Simulation summary

GFN1-xTB (tight binding) gives monoclinic C2Ge5Si5 (Pm, no. 6) (remark: doubtful: it relaxed to a cell whose proportions differ from the given one's by over 8%) a GH of 36.74 GPa and a VRH-averaged elastic modulus E of 96.22 GPa.
PBE+D3(BJ) gives orthorhombic Sb2O3 (Fdd2, no. 43) a GH of 4.52 GPa and a VRH-averaged elastic modulus E of 11.80 GPa.
MACE-MPA-0 (machine-learned potential) predicts that Heusler MnFe2Al has a GH of 87.00 GPa, a VRH-averaged elastic modulus E of 224.3 GPa, an elastic constant C11 of 233.6 GPa, an elastic constant C12 of 149.4 GPa, an elastic constant C44 of 140.9 GPa and a ν_VRH of 0.289.
MACE-MPA-0 (machine-learned potential) predicts that tetragonal BaSrO4 (I422, no. 97) has a GH of 23.23 GPa, a VRH-averaged elastic modulus E of 63.81 GPa, an elastic constant C11 of 108.1 GPa, an elastic constant C12 of 102.1 GPa, an elastic constant C13 of 33.76 GPa and an elastic constant C33 of 203.3 GPa.
MACE-MPA-0 (machine-learned potential) gives RhCo (P-6m2) a GH of 116.6 GPa, a VRH-averaged elastic modulus E of 298.6 GPa, an elastic constant C11 of 406.5 GPa, an elastic constant C12 of 157.2 GPa, an elastic constant C13 of 125.8 GPa and an elastic constant C33 of 405.8 GPa.
AM05 predicts that trigonal MgCdO2 (P3m1, no. 156) has a GH of 29.21 GPa, a VRH-averaged elastic modulus E of 80.18 GPa, an elastic constant C11 of 138.6 GPa, an elastic constant C12 of 82.76 GPa and an elastic constant C13 of 84.22 GPa.
GFN1-xTB (tight binding) gives r-BN a GH of 78.96 GPa, a VRH-averaged elastic modulus E of 195.9 GPa, an elastic constant C11 of 838.7 GPa, an elastic constant C12 of 238.8 GPa and an elastic constant C13 of 1.21 GPa. Measurements on BN (cubic, F-43m) find a shear modulus of 409 GPa (isotropic average). Measurements on BN (phase not stated) find a Young's modulus of 33.9 GPa (ceramic, 296 K, hot-pressed, perpendicular orientation).
GGA-PBE predicts that trigonal Sn3GeSi2 (P3m1, no. 156) (remark: doubtful) has a GH of 30.52 GPa, a VRH-averaged elastic modulus E of 76.64 GPa, an elastic constant C11 of 95.26 GPa, an elastic constant C12 of 39.24 GPa, an elastic constant C13 of 22.93 GPa and an elastic constant C33 of 110.1 GPa.
PET-OMAD-S (machine-learned potential) gives trigonal SnGe11 (P3m1, no. 156) a GH of 34.53 GPa, a VRH-averaged elastic modulus E of 86.42 GPa, an elastic constant C11 of 105.1 GPa, an elastic constant C12 of 35.85 GPa, an elastic constant C13 of 29.15 GPa and an elastic constant C33 of 123.0 GPa.
PET-MAD-S 1.6+D3(BJ) (machine-learned potential) predicts that trigonal Ga4Te2SeS (P3m1, no. 156) has a GH of 19.29 GPa, a VRH-averaged elastic modulus E of 47.62 GPa, an elastic constant C11 of 86.43 GPa, an elastic constant C12 of 22.60 GPa, an elastic constant C13 of 10.13 GPa and an elastic constant C33 of 36.96 GPa.
PET-OMat-S (machine-learned potential) gives Ti2MoN3 (Immm) a GH of 110.6 GPa, a VRH-averaged elastic modulus E of 293.0 GPa, a ν_VRH of 0.324, a polycrystalline P-wave velocity of 8.011 km/s, a transverse sound velocity vt of the polycrystalline aggregate of 4.086 km/s and a Debye temperature from elastic constants of 637.8 K.
PET-OMat-S (machine-learned potential) predicts that monoclinic MgYGaSnN4 (Pm, no. 6) has a GH of 49.01 GPa and a VRH-averaged elastic modulus E of 129.2 GPa.
GGA-PBE gives CuAlTi2O6 (R3) a GH of 74.82 GPa, a VRH-averaged elastic modulus E of 197.9 GPa, an elastic constant C11 of 326.1 GPa, an elastic constant C12 of 170.8 GPa and an elastic constant C13 of 105.2 GPa.
SevenNet-0 (machine-learned potential) predicts that trigonal Te (remark: doubtful: it relaxed to a cell whose proportions differ from the given one's by over 8%) has a GH of 8.06 GPa, a VRH-averaged elastic modulus E of 23.00 GPa, an elastic constant C11 of 60.41 GPa, an elastic constant C12 of 45.36 GPa, an elastic constant C13 of 47.92 GPa and an elastic constant C33 of 61.81 GPa. In experiments on it, the shear modulus is 15.7 GPa (291 K), the Young's modulus is 39.23 GPa (298 K), the C11 is 32.6 GPa (at room temperature, on a single crystal), the C12 is 8.6 GPa (trigonal, single crystal), the C13 is 25.7 GPa (trigonal, single crystal, 298 K) and the C33 is 72.2 GPa (trigonal, single crystal).
MACE-MPA-0+D3(BJ) (machine-learned potential) predicts that hexagonal InGaSe2 (P-6m2, no. 187) has a GH of 17.75 GPa, a VRH-averaged elastic modulus E of 44.73 GPa, an elastic constant C11 of 75.94 GPa, an elastic constant C12 of 28.36 GPa, an elastic constant C13 of 10.94 GPa and an elastic constant C33 of 44.00 GPa.
PET-MAD-S 1.6 (machine-learned potential) gives trigonal In3Al3P2Sb4 (P3m1, no. 156) a GH of 25.59 GPa, a VRH-averaged elastic modulus E of 65.98 GPa, an elastic constant C11 of 90.78 GPa, an elastic constant C12 of 34.34 GPa, an elastic constant C13 of 29.61 GPa and an elastic constant C33 of 101.5 GPa.
r²SCAN gives B1 PbSe a GH of 30.48 GPa, a VRH-averaged elastic modulus E of 76.88 GPa, an elastic constant C11 of 133.6 GPa, an elastic constant C12 of 13.64 GPa and an elastic constant C44 of 18.66 GPa. As measured, PbSe (Fm-3m) has a shear modulus of 25.3 GPa (300 K, from measured sound speeds, ultrasonic pulse-echo), a Young's modulus of 64.8 GPa, a C11 of 123.7 GPa (300 K), a C12 of 19.3 GPa (rock salt, 298 K) and a C44 of 16 GPa (cubic).
PBE+D3(BJ) gives HfSSe (P-3m1) (remark: doubtful: differences from other cells or methods may come from unequal k-meshes, smearings or other settings) a GH of 26.81 GPa, a VRH-averaged elastic modulus E of 64.87 GPa, an elastic constant C11 of 126.5 GPa, an elastic constant C12 of 22.36 GPa, an elastic constant C13 of 9.32 GPa and an elastic constant C33 of 44.93 GPa.
PBE+D3(BJ) gives CaAgAs (P63/mmc) (on the lattice of SrAgAs) a GH of 21.66 GPa, a VRH-averaged elastic modulus E of 54.55 GPa, an elastic constant C11 of 97.44 GPa, an elastic constant C12 of 51.94 GPa, an elastic constant C13 of 7.14 GPa and an elastic constant C33 of 50.63 GPa.
SevenNet-0 (machine-learned potential) gives AuBi2 (Fm-3m) a GH of 9.54 GPa, a VRH-averaged elastic modulus E of 27.30 GPa, an elastic constant C11 of 83.32 GPa, an elastic constant C12 of 57.87 GPa, an elastic constant C44 of 7.85 GPa and a ν_VRH of 0.431.
GGA-PBEsol predicts that chalcopyrite MgSiP2 has a GH of 32.04 GPa, a VRH-averaged elastic modulus E of 84.22 GPa, an elastic constant C11 of 123.8 GPa, an elastic constant C12 of 54.75 GPa and an elastic constant C13 of 65.45 GPa.
GGA-PBE gives Sr2GaSbO6 (P4/mmm) (on the lattice of Ba2GaSbO6) a GH of 68.57 GPa, a VRH-averaged elastic modulus E of 166.9 GPa, an elastic constant C11 of 210.7 GPa, an elastic constant C12 of 56.46 GPa, an elastic constant C13 of 54.91 GPa and an elastic constant C33 of 144.3 GPa.
GGA-PBE gives trigonal YAl2N3 (P-3m1, no. 164) a GH of 115.4 GPa, a VRH-averaged elastic modulus E of 290.4 GPa, an elastic constant C11 of 372.7 GPa, an elastic constant C12 of 131.9 GPa and an elastic constant C13 of 79.99 GPa.
PBE+D3(BJ) gives ZrSiSe (P4/nmm) (remark: doubtful) a GH of 86.04 GPa, a VRH-averaged elastic modulus E of 208.3 GPa, an elastic constant C11 of 244.0 GPa, an elastic constant C12 of 68.22 GPa, an elastic constant C13 of 76.32 GPa and an elastic constant C33 of 165.0 GPa.